IrNiCu2Al4 in Cmm2, v_{Ni}^{0} defect, 32-atom supercell, referenced to the pure elements | r2SCAN+rVV10 | E_f: 1.91 eV
Ti2Ga3 in P4/m | DFT-r2SCAN | V/N: 15.5 Å^3/atom [lab value: volume 15.84 Å³/atom (diffraction)]
Ti5Ge2Si in Fmmm, Bi_{Si} defect, 1 in every 4 substituted | DFT-r2SCAN | N(E) within ~0.4 eV of E_F: 0.999 states/eV per atom
Hf2W10Mo9C21 in P-62m, large pair separation | DFT-r2SCAN | N(E) within ~0.4 eV of E_F: 0.296 states/eV per atom
Ag2GaBSe4 in I-4, Al_{Ga} defect, 1 in every 4 substituted | DFT-r2SCAN | a-axis length: 5.879 Å | c: 10.15 Å | average bond length at the dopant site (4 nearest neighbors): 2.404 Å | ΔV_atom/V_atom: -0.140 %
Mg2Zn3SSe4 in R3m, v_{Se}^{0} defect (next to 4 Mg), 40-atom supercell, referenced to the pure elements | DFT-PBEsol | E_f: 3.59 eV
Ba6Sn3AlIn2 in Cm | PET-OMat-S (machine-learned potential) | bulk elastic modulus: 15 GPa
SrMg2Y in P4/mmm, neutral Sr vacancy, 32-atom cell | r2SCAN+SOC | N(E) within ~0.4 eV of E_F: 0.904 states/eV per atom
double perovskite La2CoPtO6 | PET-OMat-S (machine-learned potential) | frequency of the lowest Γ-point optical mode (negative values denote imaginary frequencies): 77.31 cm-1
HfVO4 in C2/m, (100) surface, 12.1 Å film | vdW-DF-cx | CBM depth below vacuum: 4.01 eV
Pt3Au2, (0001) film, about 12 Å thick ({111} on the underlying cubic axes) | vdW-DF3-opt2 | work function φ: 6.23 eV
RbNa2AsCl6 in R-3 | LAK (remark: doubtful) | effective mass of electrons: 1.36 m0
Ti4C3As in P63/mmc | r2SCAN+rVV10 (remark: doubtful: it includes the strain energy of another functional's geometry) | formation energy: -1.07 eV/atom
TiTaNbIr in F-43m, v_{Ta}^{0} defect, 32-atom supercell, referenced to the pure elements | SevenNet-0 (machine-learned potential) | E_f: 0.42 eV
PdPt3Te8 in R-3 | DFT (LDA) (remark: doubtful: differences from other cells or methods may come from unequal k-meshes, smearings or other settings) | bulk elastic modulus: 109 GPa
TaMoFe4(10-10) surface in P-3m1, 8.1 Å thick | DFT-r2SCAN (remark: doubtful: it includes the strain energy of another functional's geometry) | surface energy σ: 2.76 J m⁻²
V3B2 in P4/mbm, Zn substituting for V (12-fold site), 1 in 18 | r2SCAN+SOC | N(E) within ~0.4 eV of E_F: 0.389 states/eV per atom
Ru3CoNi2Al6 in Amm2, Co_{Al}^{0} defect (next to 6 Al, 4 Ni and 4 Ru), 24-atom supercell, referenced to the pure elements | PET-OMat-S (machine-learned potential) | E_f: 1.77 eV
KAuTe2(100) surface in P4/mbm, 16.1 Å thick | DFT (LDA) | IP: 5.29 eV
PtPd6Au2 in C2/m, (100) surface, 4.2 Å film | EAM (force field) | surface energy σ: 1.68 J m⁻²
SrPdRhGe2 in I-4m2, v_{Sr}^{0} defect, 25-atom supercell, referenced to the pure elements | DFT-PBEsol | E_f: 3.20 eV
Nb3C in Pmmn | DFT-r2SCAN | V/N: 15.3 Å^3/atom
In2Ga4Te3S3, Sb substituting for Te (next to 3 Ga) in a sheet, 1 in 9 | DFT-r2SCAN | a-axis length: 3.866 Å | lattice parameter b: 22.86 Å | distance between the outermost atomic planes: 5.606 Å | average bond length at the dopant site (3 nearest neighbors): 2.693 Å | change in the in-plane area per atom: -1.521 %
Pd4Cu3In2 in C2/m, Cu_{Pd}^{0} defect (next to 6 Cu, 3 In and 3 Pd), 36-atom supercell, referenced to the pure elements | PET-OMAD-S (machine-learned potential) | E_f: 0.69 eV
PtInGa in F-43m | LAK (remark: doubtful: it includes the strain energy of another functional's geometry) | E_mix (ref. PtIn2 and PtGa2, both Fm-3m): 56.84 meV/atom
Hf4Fe4Ir2Rh2AlIn3 in Fmm2 | PET-OMat-S (machine-learned potential) | polycrystalline shear wave velocity: 2.600 km/s | elastic Debye temperature θ_D: 344.2 K
1T-TiSSe, 2D form, layer count 2 | DFT-r2SCAN | computed band gap E_g: 0.00 eV
CoPtNi2Al2 in P4mm, (110) surface, 8.0 Å film | PET-OMat-S (machine-learned potential) | surface energy σ: 1.75 J m⁻²
YV2Al4 in I4/mmm, Va_{V}^{0} defect, 28-atom supercell, referenced to the pure elements | DFT-r2SCAN (remark: doubtful: the cells may be in different spin or electronic states, so their differences needn't come from the stated change) | E_f: 1.61 eV
1T-titanium diselenide | DFT-PBEsol | N(E) within ~0.4 eV of E_F: 0.399 states/eV per atom
Ni3SiGe3 in Cm | DFT (LDA) | N(E) within ~0.4 eV of E_F: 0.362 states/eV per atom
Au3Al2 in R-3m | DFT-PBEsol | V/N: 16.6 Å^3/atom